| crystal | symmetry | system | experiment | method | remark | result |
|---|---|---|---|---|---|---|
| Mg3Y | Pm-3m | - | - | HSE12 | - | lowest zone-centre optic mode frequency (negative when imaginary) 159.7 cm^-1 |
| Na2ZnSnCl6 | R3 | - | - | PBEsol | - | ΔHf -1.37 eV/atom |
| boron nitride | P-6m2 | uniaxial strain ∥ [0001]: +1.5%, transverse dimensions constant | unstrained BN (hexagonal, AA' stacking, P63/mmc): highest zone-centre phonon = 1367 cm⁻¹ (infrared spectroscopy) | GFN1-xTB (tight binding) | without LO-TO splitting | highest optical phonon frequency at Γ 1255 cm^-1 |
| ZnLa2 | C2/c | keeping the MgLa2 lattice | - | AM05 | - | calculated Eg 0.00 eV |
| potassium trichloride | R-3m | - | - | r2SCAN | - | cell volume per atom 39.2 Å^3/atom |
| HfZr2SiC4 | P3m1 | (11-20) biaxial strain, ε = -0.75% | - | SevenNet-l3i5+D3(BJ) (machine-learned potential) | - | cell volume per atom 14.7 Å^3/atom |
| Li2InBiTe4 | P2/m | - | - | r2SCAN | - | ΔHf -0.63 eV/atom |
| tetragonal barium metaplumbate | I4/mcm | (100) biaxial strain, ε = -2% | - | MACE-MPA-0 (machine-learned potential) | - | lowest zone-centre optic mode frequency (negative when imaginary) -82.82 cm^-1 |
| Cs2Li3At5 | C2/m | (100) biaxial strain, ε = +1.2% | - | r2SCAN | - | cell volume per atom 43.3 Å^3/atom |
| NiCuAl | Imm2 | - | - | PET-OMat-S (machine-learned potential) | - | bulk modulus 148 GPa |
| ReNi5 | Cmmm | - | - | PBEsol | - | lowest zone-centre optic mode frequency (negative when imaginary) 158.0 cm^-1 |
| Sr2SH2 | P-3m1 | - | - | SCAN+rVV10 | - | cell volume per atom 20.9 Å^3/atom |
| dolomite CaMgC2O6 | R-3 | +1.5% uniaxial strain along [0001], other dimensions held | - | r2SCAN | - | E_strain 0.563 meV per atom; tension-positive uniaxial stress 1.712 GPa |
| rock-salt CdS | Fm-3m | +3% biaxial strain in the (111) plane | unstrained CdS (Fm-3m): a = 5.464 Å (powder); unstrained CdS (hexagonal, P63mc): density = 4.83 g/cm³ (293 K) | r2SCAN | - | a-axis lattice constant 5.523 Å; ρ 5.707 g/cc; nearest-neighbor distance averaged over all atoms 2.762 Å; shortest S–neighbor distance in the first coordination shell 2.762 Å; distance from sulfur to the furthest atom in its first coordination sphere 2.762 Å; lattice strain Δd/d0 of the (111) planes -2.618 % |
| Ir4Sb4TeSe3 | R3 | - | - | vdW-DF3-opt1 | - | calculated smallest valence-to-conduction band gap at the same k-point 1.252 eV |
| IrCu7 | P4/mmm | - | - | PBEsol | - | electron-phonon resistivity at 300 K 6.8 micro-ohm cm |